Calculated properties

- Ir2RuSc3P3 (Amm2), ε_biax = +2% in the (010) plane: PBEsol mean atomic volume 15.1 A^3/atom
- NiCo6Fe7 (P2/m): MEAM (force field) lowest optical-branch frequency at the BZ center (negative for an imaginary mode) 88.45 cm⁻¹
- Ga2Mn9Pr3Ge3 (Pm): PBE formation energy 0.01 eV atom⁻¹
- VZr2TiSi4 (Pmm2): PET-OMat-S (machine-learned potential) formation energy -0.44 eV atom⁻¹
- O3Br, sheet: revPBE+D3(BJ) electron affinity χ 7.38 eV
- In2Zn2O5 (P6_3/mmc): MACE-MPA-0 (machine-learned potential) elastic modulus C44 44.73 GPa
- MgSnN2 (R3m), +1% uniaxial strain along [0001]: SevenNet-0+D3(BJ) (machine-learned potential) mean atomic volume 14.2 A^3/atom
- cotunnite-type barium dihydride, uniaxial strain ∥ [100]: +1.2%: optB88-vdW mean atomic volume 18.6 A^3/atom; vs lab value: unstrained BaH2 (Pnma): volume = 18.54 Å³/atom (diffraction)